BiMn₂O₇V [Cm, no. 8] | WC | net magnetic moment μ: 0.7 μB/atom
S₂SnZr [R-3m, no. 166] | LDA (VWN) | density of states within about 0.2 eV of the Fermi energy: 0.568 states/eV per atom | ⟨v_F⟩: 5.433 10⁵ m/s
Si₂TiZr [Cmmm, no. 65] | r²SCAN | density of states within about 0.2 eV of the Fermi energy: 0.530 states/eV per atom
Cd₇S₄Te₄Zn [R3m, no. 160] | PET-OMat-S (machine-learned potential) | volume: 30 Å^3/atom
GeO₄Zr [Pmn2₁, no. 31] | r²SCAN | m_h* (harmonic average over directions): 1.802 m_0
CdMnTi2O6 [R3] | LDA | maximum local spin moment: 4.624 μB
Br₅Cs₃Mg [I4/mcm, no. 140] | r²SCAN | electron effective mass: 0.36 m_0
rock-salt SSr | PBEsol | mass per unit volume: 3.724 g/cm^3 | average nearest-neighbor distance: 2.988 Å | a-axis length: 5.977 Å | mean bond length between the Sr site and its 6 nearest neighbours: 2.988 Å [expt.: density = 3.643 g/cm³, a = 6.02 Å]
NiAs-type MgTe [P6₃/mmc, no. 194], (10-10) in-plane biaxial strain of -2% | BLYP | volume: 28 Å^3/atom [expt.: unstrained MgTe (P63mc): volume = 32.42 Å³/atom (diffraction)]
Mn₂OS [P-6m2, no. 187], external pressure of 10 GPa | r²SCAN | density of states within about 0.2 eV of the Fermi energy: 0.542 states/eV per atom | spin polarization ratio near the Fermi energy: -7.11 % | maximum local spin moment: 2.953 μB
Hf₃S₈Ti [P2/m, no. 10] | WC | m_h* (harmonic average over directions): 0.566 m_0
Ba₂LaNbO₆ [C2/m, no. 12], (010) in-plane biaxial strain of -1.6% | SevenNet-0 (machine-learned potential) | volume: 16 Å^3/atom [expt.: unstrained Ba2LaNbO6 (C2/m): volume = 15.61 Å³/atom (300 K, diffraction)]
GaSe, sheet, +0.5% uniaxial strain along a shortest lattice vector | LDA | computed smallest valence-to-conduction band gap at the same k-point: 2.175 eV
AlMo₂N₆Zr₃ [P3m1, no. 156] | PET-OMAD-S (machine-learned potential) | volume: 11 Å^3/atom
C₃NbV₄ [P6₃/mmc, no. 194], external pressure of 5 GPa | PBEsol | density of states within about 0.4 eV of the Fermi energy: 0.587 states/eV per atom
BaMn₃O₉Sr₂ [P6₃/mmc, no. 194] | PBE+U | maximum local spin moment: 3.000 μB
AgGaTe2 [C2/m] | MACE-MPA-0 (machine-learned potential) | E_form: -0.2 eV atom⁻¹ [expt.: AgGaTe2 (I-42d): formation enthalpy = -140.2 kJ/mol]
InSe, sheet | HSE06@PBE | computed smallest valence-to-conduction band gap at the same k-point: 2.474 eV
Zn5Se2Te3 [R3m] | PBEsol (remark: doubtful: it includes the strain energy of another functional's geometry) | E_form: -0.5 eV atom⁻¹
BiZn [Pbca, no. 61], (001) in-plane biaxial strain of +1.5% | PET-MAD-S 1.6 (machine-learned potential) | volume: 27 Å^3/atom [expt.: unstrained BiZn (P63mc): volume = 33.44 Å³/atom (diffraction)]
K₂O₄W [C2/m, no. 12], (001) in-plane biaxial strain of +1.6% | r²SCAN | m_h* (harmonic average over directions): 3.346 m_0 | E_strain: 1.856 meV atom⁻¹ | average of the two in-plane principal stresses (tension taken as positive): 0.989 GPa
anatase (O₂Ti), sheared by +1.5% between the [100] and [001] axes | PBE0 | computed smallest valence-to-conduction band gap at the same k-point: 4.729 eV [expt.: unstrained O2Ti (anatase, I41/amd): smallest direct gap = 3.5 eV]
NV [P-6m2, no. 187], fixed WN cell | PBEsol | lowest zone-centre optic mode frequency (negative when imaginary): 199.4 cm^-1
Ge₂N₄Sn [Imma, no. 74], (001) in-plane biaxial strain of -2% | LDA | computed band gap E_g: 1.2 eV